Calculated properties

Nb1 Pt2 S6 Se2 Ta1 (space group No. 8), biaxial ε∥ = -4.5%, (001) plane / r2SCAN+D3(BJ) / lowest ω_opt(Γ) (< 0 if imaginary): 69.31 1/cm
Br2 Cl1 H1 Na4 (space group No. 10) / DFT (LDA) (remark: doubtful) / electron effective mass: 0.57 mₑ
Na4KI5 (space group Immm) / DFT-HSE06 / calculated bandgap: 4.6 eV
Ir-Ag-Cu compound IrAgCu₂ (space group No. 123), under 2.5 GPa / DFT-r2SCAN / cell volume per atom: 13 Å³ per atom
Ta-Mn-Ru compound TaMn₄Ru (space group No. 216) / PET-OMat-S (machine-learned potential) / cell volume per atom: 12 Å³ per atom
molybdenum gallium boride MoGaB₄ (space group No. 71) / BEEF-vdW / N(E) within ~0.2 eV of EF: 0.395 states/eV per atom
Ta-Co-Al compound Ta₂CoAl₃ (space group No. 166) / DFT-HSE06 (remark: without LO-TO splitting) / highest-frequency Γ mode without LO–TO splitting: 550 1/cm
cubic CsCdCl₃ (space group No. 221) / SevenNet-0+D3(BJ) (machine-learned potential) / cell volume per atom: 29 Å³ per atom; vs measured: volume 28.12 Å³/atom (diffraction)
Ti4WIn3 (space group P4/mmm) / PET-OMat-S (machine-learned potential) / cell volume per atom: 19 Å³ per atom
S1 Sc4 Se5 (space group No. 43) / DFT-PBEsol / cell volume per atom: 23 Å³ per atom
C2 N2 V1 Zr3 (space group No. 187) / PET-OMAD-S (machine-learned potential) / c44: 145.5 GPa / Poisson's ratio (Hill): 0.254 / speed of sound (longitudinal, polycrystalline): 7.846 km s⁻¹ / isotropic aggregate VS: 4.508 km s⁻¹ / θD^el: 667.2 K
CaMgH2N2 (space group Pnnm) / SOGGA / formation enthalpy: -0.7 eV per atom
B3 In2 Sb5 (space group No. 160) / PET-MAD-S 1.6 (machine-learned potential) / formation enthalpy: 0.4 eV per atom
cesium sodium magnesium arsenide CsNaMg₂As₂ (space group No. 99) / MACE-MPA-0 (machine-learned potential) / bulk modulus K: 21 GPa
C1 Ge4 Sn3 (space group No. 156) / SevenNet-0 (machine-learned potential) (remark: doubtful: it relaxed to a cell whose proportions differ from the given one's by over 8%) / lowest ω_opt(Γ) (< 0 if imaginary): 14.01 1/cm
Ag-Zn-Al compound AgZn₂Al (space group No. 119) / DFT-PBEsol / bulk modulus K: 95 GPa